Calculated properties

VIr in I41/amd was studied in DFT-PBEsol, where its resistivity ρ at 300 K equals 27 μΩ cm.

Within MS1, Hf2SnVSe8 in P3m1, No. 156 (remark: doubtful: it includes the strain energy of another functional's geometry) is found to have a formation energy per atom of -0.9 eV per atom.

ordered W0.5Mo0.5Pt2 in P4/mmm, No. 123 (uniaxially strained by +2.4% along [001]) was studied in DFT-r2SCAN (remark: doubtful), where its strain energy Es equals 8.096 meV atom⁻¹.

Within DFT-HSE06, PtSb2 in Fm-3m is found to have an electronic density of states near the Fermi level (within about 0.2 eV) of 0.260 states/eV per atom.

Within DFT-HSE06, Sc2RuCu2 in I4/mmm, No. 139 (remark: doubtful; without LO-TO splitting) is found to have a top zone-centre optical mode of 308 1/cm.

Ag6N2O6SeS in R3, No. 146 was studied in DFT (LDA), where its V/N equals 14 Å³/atom.

Within DFT-HSE06, Ga4AlBAs6 in P3m1, No. 156 is found to have a calculated band gap Eg of 0.7 eV.

Zr4Rh4Bi3Sb in P-43m, No. 215 was studied in optB88-vdW, where its conduction-band effective mass equals 1.65 m0.

ordered GaSbS1.5Te1.5 in R-3m, No. 166 was studied in HSE06+D3(BJ), where its calculated band gap Eg equals 0.0 eV.

Within LAK, chalcopyrite ZnGeSb2 (remark: doubtful: it includes the strain energy of another functional's geometry) is found to have a formation energy per atom of -0.1 eV per atom.

ordered Rb2S0.5Se0.5 in P4/mmm, No. 123 was studied in WC, where its softest optical mode frequency at q = 0 (negative if unstable) equals 47.38 1/cm.

Ti4NbCo5 in P4/mmm, No. 123 (P = 3 GPa) was studied in DFT-PBEsol, where its electronic density of states near the Fermi level (within about 0.2 eV) equals 0.988 states/eV per atom, its spin polarization P close to the Fermi level equals 11.41 % and its max. atomic spin moment ms equals 0.754 Bohr magnetons.

Ga2AlN2As in P3m1, No. 156 was studied in SOGGA (remark: without LO-TO splitting), where its top zone-centre optical mode equals 640 1/cm.

Within TPSS, La2InSi in Amm2 (remark: doubtful: it includes the strain energy of another functional's geometry) is found to have a formation energy per atom of -0.6 eV per atom.

Ga3SbN3As in P3m1, No. 156 was studied in DFT-r2SCAN, where its V/N equals 15 Å³/atom.

Ga2AlBN4 in P-42m, No. 111 was studied in PET-OMAD-S (machine-learned potential), where its V/N equals 10 Å³/atom.

Within DFT-r2SCAN, Zn4SSe2Te in Pmm2 is found to have a V/N of 23 Å³/atom.

NiZnAs in F-43m, No. 216 was studied in DFT (LDA), where its electronic density of states near the Fermi level (within about 0.4 eV) equals 0.384 states/eV per atom.

In5GaSb6 in C222, No. 21 was studied in PET-MAD-S 1.6 (machine-learned potential) (remark: without LO-TO splitting), where its top zone-centre optical mode equals 196 1/cm.

W2CGe in R3m, No. 160 was studied in DFT-r2SCAN, where its V/N equals 13 Å³/atom.

Within SOGGA, Cu2Te2S in C2/m, No. 12 is found to have a V/N of 22 Å³/atom.

Within DFT-r2SCAN, TiMnAl2 in P4/mmm (remark: doubtful) is found to have a V/N of 15 Å³/atom.

CaIn2TiO6 in R3 (at 3 GPa) was studied in DFT-HSE06, where its calculated band gap Eg equals 4.4 eV.

germanium disulfide (GeS2) in I-42d, No. 122 (uniaxially strained by -1.2% along [110]) was studied in DFT-PBEsol, where its softest optical mode frequency at q = 0 (negative if unstable) equals 88.55 1/cm.

Within SevenNet-0 (machine-learned potential), Ru3Sb in P63/mmc, No. 194 (remark: without LO-TO splitting) is found to have a top zone-centre optical mode of 184 1/cm.

Within DFT-PBEsol, Co2GeS4 in I-42m is found to have a V/N of 18 Å³/atom.

Mg2YPd3 in P4/mmm, No. 123 was studied in r²SCAN+SOC, where its electronic density of states near the Fermi level (within about 0.2 eV) equals 0.451 states/eV per atom.

KHg2-type SrAl2 was studied in TM, where its V/N equals 24 Å³/atom.

Within DFT-r2SCAN, Ta2Pd in I4/mmm, No. 139 is found to have a V/N of 17 Å³/atom.

Within r²SCAN+D3(BJ), orthorhombic SiS2 in Ibam (-0.75% uniaxial strain along [010]) is found to have a V/N of 24 Å³/atom. In experiments on unstrained SiS2 (Ibam), the volume is 24.65 Å³/atom (diffraction).

Cs5AuO2Se in P4/mmm, No. 123 was studied in DFT-PBEsol, where its elastic stiffness constant C33 equals 52.66 GPa, its elastic stiffness constant C44 equals 5.09 GPa, its Poisson's ratio (Hill) equals 0.332, its isotropic aggregate VP equals 2.577 km/s, its shear sound speed (polycrystalline) equals 1.292 km/s and its Debye temperature from elastic wave velocities equals 130.3 K.

ZrNi2Si2 in I4/mmm, No. 139 (+2.4% biaxial strain parallel to (001), zero out-of-plane strain) was studied in DFT-HSE06, where its electronic density of states near the Fermi level (within about 0.2 eV) equals 0.354 states/eV per atom, its strain energy Es equals 17.43 meV atom⁻¹ and its average of the two in-plane principal stresses (tension taken as positive) equals 8.165 GPa.